compound, space group, case, method, remark, result, experiment
YCu3Ge, P4mm, -, r²SCAN, -, intrinsic resistivity at 300 K 20 micro-ohm cm, -
Au2Ni3Sn2, R-3m, -, PBEsol, -, formation energy per atom -0.1 eV per atom, -
wurtz-stannite Ag2CdSiS4, -, sheared by +2.4% between the [010] and [100] axes, optB86b-vdW, -, calculated band gap 1.0 eV, "unstrained Ag2CdSiS4 (Pmn21): band gap = 2.56 eV (powder, diffuse reflectance)"
Mn4BC, I422, -, HSE06, -, mean atomic volume 8 A^3/atom, -
LiAgGa2Se3Te, P1, -, N12, -, m_e* 0.14 m₀, -
B4AsBi3, I-42m, -, PBEsol, -, m_e* 0.29 m₀, -
TaAl2Cu, P4/mmm, -, LDA, without LO-TO splitting, maximum zone-center phonon frequency (no LO-TO splitting) 386 cm⁻¹, -
PdNi2Ga, P4/mmm, -, PBEsol, without LO-TO splitting, maximum zone-center phonon frequency (no LO-TO splitting) 267 cm⁻¹, -
SnS, Cmc21, -4.5% (001) biaxial strain, HSE06, -, calculated min. direct gap 1.742 eV, "unstrained SnS (alpha-SnS, orthorhombic Pnma): smallest direct gap = 1.39 eV (single crystal, 27 K, spectroscopic ellipsometry)"
Rb6Au4BrCl, I4/mmm, same cell size and shape as Cs6Au4BrCl, r²SCAN, -, lowest zone-center optical phonon frequency (negative if imaginary) 19.76 cm⁻¹; direction-averaged optical dielectric constant 3.808; zero-frequency electronic refractive index (directional average) 1.952, -
BaSrZn2In2, P-3m1, -, HSE12, -, density of electronic states g(E) within roughly 0.2 eV on either side of the Fermi level 0.291 states/eV per atom; Hill-averaged shear modulus G_H 24.65 GPa; Young's modulus (Voigt–Reuss–Hill average) 59.88 GPa; C11 85.17 GPa; C12 20.94 GPa; C13 15.99 GPa, -
ordered Ga0.4Al0.6N, Imm2, -, r²SCAN, without LO-TO splitting, maximum zone-center phonon frequency (no LO-TO splitting) 788 cm⁻¹, -